Computed values

* As in Cmce, #64, free-standing 2D crystal, 3 layers: r2SCAN workfunction 4.31 eV; vs expt.: As (R-3m): work function = 4.79 eV (photoelectric)
* Ta2NbC3(1 1 0) in I4/mmm, #139, 8.9 Å film: PBEsol workfunction 3.64 eV
* NaAlGe(1 0 0) in P4/nmm, #129, 6.3 Å film: SCAN workfunction 3.72 eV
* CoFe(0 1 0) in P2_1/m, #11, 8.0 Å film: PBE workfunction 4.85 eV
* IrV, (110) thin film, about 8 Å thick, with Pt for the outermost Ir: PBEsol workfunction 4.89 eV
* ScAu2(0 0 1) in I4/mmm, #139, 13.2 Å film: r2SCAN workfunction 4.78 eV
* SnZnS2, point defect In_Sn in a sheet, 25% In: PBE (remark: doubtful) workfunction 5.54 eV
* IrAl3(1 1 1) in Pm-3m, #221, 11.1 Å film: r2SCAN workfunction 4.53 eV
* WGeSi(0 0 1) in Cmcm, #63, 9.3 Å film: PBE workfunction 4.40 eV
* hexagonal MoSi2(0001), 6.6 Å film: PBE workfunction 4.20 eV; vs expt.: MoSi2 (I4/mmm): work function = 4.73 eV
* NiW(1 1 0) in P4/mmm, #123, 9.4 Å film: PBE workfunction 4.41 eV
* NbO(1 1 0) in Pm-3m, #221, 6.9 Å film: LDA workfunction 2.80 eV
* GaSe, point defect Zn_Ga in a sheet, 1 in 18: PBEsol (remark: doubtful) workfunction 5.45 eV
* GaVC2(11-20) in P3m1, #156, 5.1 Å film: PBE workfunction 4.36 eV
* BiTeCl in P6_3mc, #186, free-standing 2D crystal, 4 layers: LDA (remark: doubtful) workfunction 7.09 eV; vs expt.: BiTeCl (P63mc): work function = 4.5 eV ((001) face, 300 K, secondary photoelectron cutoff)
* AuGe2, (311) film, about 8 Å thick: vdW-DF-cx workfunction 4.61 eV
* TaVN in P4/nmm, (100) surface, 6.1 Å film: r2SCAN (remark: doubtful) workfunction 3.90 eV
* PtNiGe2(0 1 0) in P2_1/m, #11, 5.4 Å film: LDA workfunction 4.78 eV
* SrPd2As2(1 0 0) in I4/mmm, #139, 4.4 Å film: optB88-vdW workfunction 4.19 eV
* AuZn in P63/mmc, (10-10) surface, 13.6 Å film: PBEsol workfunction 4.10 eV
* Ca2Au2Pb(1 0 0) in P4/mbm, #127, 11.7 Å film: LDA workfunction 3.17 eV
* TiNbRuAl2(1 1 0) in I4mm, #107, 4.3 Å film: PBEsol workfunction 4.28 eV
* TaMn2Al(1 1 0) in Fm-3m, #225, 6.3 Å film: PBEsol workfunction 4.81 eV
* nisbite (NiSb2), (0 1 0) slab, 9.6 Å film: LDA workfunction 4.76 eV
* MnZnTe2, (10-10) thin film, about 11 Å thick, with S for the outermost Te: PW91 workfunction 5.23 eV
* AgIn2(10-11) in P-3m1, #164, 5.4 Å film: PBE workfunction 4.03 eV
* Nb2W(0 0 1) in Fmmm, #69, 6.9 Å film: PBEsol workfunction 4.61 eV
* Cu in Fm-3m, (110) surface, 7.6 Å film: revPBE workfunction 3.92 eV; vs expt.: work function = 4.48 eV (fcc, single crystal, (110) face, photoemission)
* MnFeP2S6 in C2, #5, free-standing 2D crystal, 1 layer: r2SCAN+rVV10 workfunction 5.39 eV
* TiS2 in P-3m1, sheet, 3 layers: LDA workfunction 6.08 eV
* ordered Zr0.5Ti0.5N(1 1 0) in P4/mmm, #123, 4.4 Å film: PBE workfunction 2.51 eV
* BaNiS2(1 0 0) in P4/nmm, #129, 8.8 Å film: PBE workfunction 3.94 eV